Simulation summary

Task: estimate the r2SCAN-L result for C4H5BrClN3 (space group P-1) (+4.5% equibiaxial strain in (001)).
Answer: theoretical minimum vertical band gap 2.651 eV

Q: What does r2SCAN+rVV10 give for Al3Te2Se2 (space group C2/m)?
A: The DOS within ~0.2 eV of EF is 0.214 states/eV per atom.

Q: What does r2SCAN meta-GGA give for Nb3Mo13 (space group Amm2) (at 5 GPa)?
A: The mean atomic volume is 15.7 Å3/atom.

Task: estimate the vdW-DF3-opt2 result for B2 V3 (space group P4/mbm) (+1.6% biaxial strain parallel to (001), zero out-of-plane strain).
Answer: DOS within ~0.2 eV of EF 0.400 states/eV per atom, energy difference ΔE with respect to the unstrained lattice 9.962 meV/atom and half-trace of the in-plane stress tensor (compression negative) 9.835 GPa

Task: estimate the optB88-vdW result for C9H11NO3 (space group P1).
Answer: theoretical minimum vertical band gap 3.253 eV

Q: What does DFT (PBEsol) give for Al5 As4 Bi1 (space group I-4)?
A: The direction-averaged hole mass mh (harmonic mean) is 0.205 m₀, the arithmetic mean of the Voigt and Reuss shear moduli is 35.34 GPa, the VRH Young's modulus is 89.81 GPa, the C11 is 105.0 GPa and the C12 is 41.38 GPa.

Q: What does PET-OMAD-S (machine-learned potential) give for Mg2HfTiN4 (space group P1)?
A: The mean atomic volume is 10.4 Å3/atom.

Task: estimate the DFT (PBEsol) result for Cl3 Cs1 V1 (space group P63/mmc) (+1% equibiaxial strain in (0001)) (remark: doubtful: the run may have ended in a false, metastable or unconverged electronic or spin state).
Answer: mean atomic volume 25.9 Å3/atom
In the lab, unstrained Cl3 Cs1 V1 (P63/mmc) shows a volume of 27.28 Å³/atom (diffraction).

Q: What does DFT (PBEsol) give for Ir2 Nb1 (space group Fd-3m)?
A: The νH is 0.302, the polycrystalline longitudinal elastic wave velocity vl is 5.438 km/s, the polycrystalline transverse sound velocity is 2.896 km/s and the Debye temperature from elastic wave velocities is 384.6 K.

Task: estimate the DFT (PBEsol) result for Au4 Cu1 Sn4 (space group I-42m).
Answer: formation energy from the elements -0.11 eV per atom

Q: What does HSE06+D3(BJ) give for C6H10INO2 (space group P-1) (under 8 GPa)?
A: The theoretical band gap is 5.01 eV.

Task: estimate the r2SCAN meta-GGA result for Mo3 Rh1 (space group Pm-3n) (+0.75% equibiaxial strain in (110)).
Answer: theoretical band gap 0.00 eV

Task: estimate the r2SCAN meta-GGA result for Cr1 Hf1 Ti1 (space group Imma).
Answer: DOS within ~0.2 eV of EF 1.556 states/eV per atom, arithmetic mean of the Voigt and Reuss shear moduli 16.36 GPa, VRH Young's modulus 47.23 GPa, νH 0.444, polycrystalline longitudinal elastic wave velocity vl 4.165 km/s and polycrystalline transverse sound velocity 1.326 km/s

Task: estimate the vdW-DF-cx result for Nb2 Se6 Sr1 (space group P-31m).
Answer: mean atomic volume 27.6 Å3/atom

Task: estimate the PET-OMat-S (machine-learned potential) result for Hf1 N3 Ti2 (space group C2/m) (-1% equibiaxial strain in (010)).
Answer: mean atomic volume 10.3 Å3/atom

Task: estimate the PET-OMat-S+D3(BJ) (machine-learned potential) result for As1 Cu1 Se1 Te1 (space group R-3m).
Answer: C44 15.07 GPa and νH 0.325